Simulation summary

[PBEsol] FeSi-type RuSi (space group P213): average volume per atom = 12.9 Å^3/atom
[PET-MAD-S 1.6 (machine-learned potential)] Zn4SSe2Te (space group P3m1): average volume per atom = 23.4 Å^3/atom
[PBE] Rb4NiAu6Si2 (space group R-3m): average volume per atom = 26.1 Å^3/atom
[rigid-ion Morse (force field)] Mg3MnO4 (space group C2/m): average volume per atom = 9.9 Å^3/atom
[PET-OMAD-S (machine-learned potential)] PTaSi2 (space group R3m), at 8 gigapascals: average volume per atom = 14.5 Å^3/atom
[PBEsol] PbRuO3 (space group Pm-3m): average volume per atom = 12.0 Å^3/atom
[PET-OMat-S (machine-learned potential)] Zr4Nb2C3N3 (space group P-3m1), +1.2% strain applied along the [11-20] axis: average volume per atom = 12.2 Å^3/atom
[LDA] HfTi4S3Se7 (space group P3m1), biaxial ε∥ = +2.4%, (0001) plane: average volume per atom = 20.4 Å^3/atom
[PBE] FeB-type TiSi (space group Pnma): average volume per atom = 14.9 Å^3/atom
[PBEsol] CrGaO3 (space group R32), biaxial ε∥ = +0.75%, (0001) plane: average volume per atom = 9.7 Å^3/atom
[r²SCAN+SOC] PaIr3 (space group Pm-3m), biaxial ε∥ = +1.2%, (001) plane: average volume per atom = 17.0 Å^3/atom [experiment: unstrained PaIr3 (Pm-3m): volume = 16.57 Å³/atom (diffraction)]
[PET-OMAD-S (machine-learned potential)] Sr2Hf2SiCl5 (space group Immm): average volume per atom = 23.6 Å^3/atom
[LDA] Sb2S3 (space group R-3m): average volume per atom = 23.0 Å^3/atom [experiment: Sb2S3 (Pnma): volume = 24.30 Å³/atom (diffraction)]
[PET-OMat-S (machine-learned potential)] TaNbC2 (space group Cm), +1% strain applied along the [001] axis: average volume per atom = 11.4 Å^3/atom
[PET-OMAD-S (machine-learned potential)] zinc-blende GaAs, -1.5% strain applied along the [111] axis: average volume per atom = 22.5 Å^3/atom [experiment: unstrained GaAs (F-43m): volume = 22.59 Å³/atom (diffraction)]
[GFN1-xTB (tight binding)] Ge3Si (space group Cm): average volume per atom = 23.7 Å^3/atom
[PBE] GaAlN2 (space group Cm): average volume per atom = 11.2 Å^3/atom
[PET-MAD-S 1.6 (machine-learned potential)] Na2SnCl6 (space group Fm-3m): average volume per atom = 26.2 Å^3/atom
[SevenNet-0 (machine-learned potential)] SnPb2SeTe2 (space group Imm2): average volume per atom = 33.3 Å^3/atom
[PBEsol] AlBN2 (space group P-4m2), +1% biaxial strain in the (110) plane: average volume per atom = 8.1 Å^3/atom
[r²SCAN] Th2Sb2SeO (space group P21/m), at 3 gigapascals: average volume per atom = 24.8 Å^3/atom
[r²SCAN] Cu5NiSn2 (space group Amm2), biaxial ε∥ = -3%, (010) plane: average volume per atom = 13.6 Å^3/atom
[PET-OMAD-S (machine-learned potential)] Rb2TaNbO6 (space group Fm-3m): average volume per atom = 13.0 Å^3/atom
[PBEsol] TaNb3C2N2 (space group I4/mmm), -1% biaxial strain in the (001) plane: average volume per atom = 10.6 Å^3/atom